compound  symmetry  case  theory  remark  result  lab value
tetragonal rubidium manganese telluride (RbMnTe2)  I-4m2  -  DFT-PBE  -  mean density of states in a window of roughly ±0.2 eV centred on E_F 0.424 states/eV per atom; mean magnitude of the group velocity on the Fermi surface 3.709 10⁵ m/s; DOS spin polarization near E_F 100 %; maximum local spin moment 3.764 Bohr magnetons  -
trigonal scandium aluminum nitride (Sc2AlN3)  P-3m1  -  DFT-PBE  -  static dielectric constant ε_0 40.0  -
monoclinic SnGeSiO6  P2  -  DFT-PBE  doubtful  direction-averaged hole mass m_h (harmonic mean) 2.426 m_e  -
M-YTaO4  -  -  DFT-PBEsol  -  average volume per atom 12.1 A^3/atom  YTaO4 (P2/c): volume = 12.25 Å³/atom (diffraction)
thallium gallium sulfide (TlGaS2)  -  two-dimensional (2D) nanosheet, in-plane strain: +2%, biaxial  DFT-PBEsol  doubtful  CBM depth below vacuum 5.55 eV  -
Sb2SSeI2  -  two-dimensional (2D) nanosheet, in-plane strain: -3%, biaxial  r²SCAN+D3(BJ)  -  CBM depth below vacuum 4.27 eV  -
orthorhombic zirconium titanium vanadium silicide (ZrTi2VSi4)  Pmmm  at p = 12 GPa  DFT-r2SCAN  -  d_max from Si to its first coordination shell 2.876 angstrom; volumetric change -7.412 %  -
cubic tantalum germanide (TaGe)  Fm-3m  in the HfGe lattice  DFT-r2SCAN  -  mean density of states in a window of roughly ±0.2 eV centred on E_F 0.651 states/eV per atom  -
K2ZrMoO6  P4/mmm  -  PET-OMat-S (machine-learned potential)  -  bulk modulus 140 GPa  -
trigonal Ta3Nb3C2N  P3  -  DFT-r2SCAN  -  average volume per atom 13.7 A^3/atom  -
Ge7Si3  R3m  -  DFT-PBEsol  -  theoretical smallest valence-to-conduction band gap at the same k-point 0.322 eV  -
Bi2Sb2Se3Te3  Cm  -  PBE+D3(BJ)  without LO-TO splitting  maximum zone-center phonon frequency (no LO-TO splitting) 173 cm⁻¹  -
orthorhombic BaSrZrHfO6  Pmmm  -  DFT-r2SCAN  doubtful  direction-averaged hole mass m_h (harmonic mean) 1.294 m_e  -
tetragonal GeO2  P41212  at p = 6 GPa  HSEsol  -  theoretical smallest valence-to-conduction band gap at the same k-point 5.172 eV  GeO2 (rutile, P42/mnm) at ambient pressure: band gap = 4.68 eV (10 K, optical absorption)
ZrGeSi2O8  Pm  -  GW (G0W0@PBE)  -  theoretical smallest valence-to-conduction band gap at the same k-point 3.410 eV  -
LaLuSi2O7  C2  +6.75% shear strain between [100] and [010]  DFT-PBEsol  -  E(ε) − E(0) 8.696 meV per atom; shearing stress (τ) 3.067 GPa  -
trigonal Cd3Zn3S5Se  P3m1  -  HSE06@PBE  -  theoretical smallest valence-to-conduction band gap at the same k-point 2.167 eV  -
tetragonal zirconium niobium nitride (ZrNbN2)  P4/mmm  uniaxial strain ε = -1% along [110]  PET-OMat-S (machine-learned potential)  -  average volume per atom 11.5 A^3/atom  -
Mg3HgSeSTe2  P3m1  -  DFT-PBEsol  -  electron effective mass m* 0.11 m_e  -
monoclinic yttrium niobium oxide (YNbO4)  P21/c  uniaxial strain ε = +2.4% along [001]  PBE0@PBE  -  theoretical smallest valence-to-conduction band gap at the same k-point 4.649 eV  unstrained YNbO4 (C2/c): optical gap = 4.4 eV (luminescence excitation spectrum)
monoclinic Pt2Co2GeSi3  Pm  -  WC  -  mean density of states in a window of roughly ±0.2 eV centred on E_F 0.199 states/eV per atom  -
orthorhombic scandium indium nitride (Sc6InN7)  Immm  -  LAK  -  theoretical smallest valence-to-conduction band gap at the same k-point 1.075 eV  -
tetragonal sodium silver telluride (NaAgTe)  P4/nmm  -  PBE+SOC  -  lowest optical-branch frequency at the BZ center (negative for an imaginary mode) 31.01 cm⁻¹  -
trigonal indium aluminum arsenide (In2AlAs3)  P-3m1  -  PET-OMAD-S (machine-learned potential)  -  lowest optical-branch frequency at the BZ center (negative for an imaginary mode) 62.66 cm⁻¹  -
monoclinic MgAl2S2Se2  C2  -  PET-OMat-S (machine-learned potential)  without LO-TO splitting  maximum zone-center phonon frequency (no LO-TO splitting) 420 cm⁻¹  -
orthorhombic calcium indium oxide (Ca2In2O5)  Ima2  under biaxial strain of -0.5% in the (001) plane  DFT-PBE  -  average volume per atom 14.5 A^3/atom  -
monoclinic iron nickel sulfide (FeNiS4)  P2/m  uniaxial strain ε = -0.5% along [100]  DFT (LDA)  -  cell length a 4.423 angstrom; unit-cell edge length b 3.394 angstrom; lattice constant c 5.367 angstrom; D_calc 5.006 g cm⁻³; mean nearest-neighbour (NN) spacing 2.181 angstrom; d_min(S–first shell) 2.110 angstrom  -
WTi  P21/m  -  MACE-MPA-0 (machine-learned potential)  -  average volume per atom 16.2 A^3/atom  -
shcherbinaite (V2O5)  -  -  DFT-PBEsol  -  polycrystalline shear modulus in the Voigt-Reuss-Hill approximation 30.57 GPa; VRH-averaged elastic modulus E 77.85 GPa; Poisson's ratio ν_H in the Hill approximation 0.273; longitudinal sound speed in the polycrystalline material 5.373 km/s; polycrystalline transverse sound velocity 3.001 km/s  -
trigonal Co-Pt-Ni-Cu compound CoPtNi4Cu2  P3m1  at p = 7.5 GPa  DFT-PBEsol  -  volumetric change -3.201 %  -
orthorhombic lanthanum yttrium aluminum oxide (La2YAl3O9)  Cmmm  at p = 6 GPa  DFT-PBE  -  theoretical band gap E_g 3.34 eV  -
orthorhombic tungsten iridium oxide (WIr3O8)  Cmmm  -  DFT-PBE  -  formation energy from the elements -1.09 eV/atom  -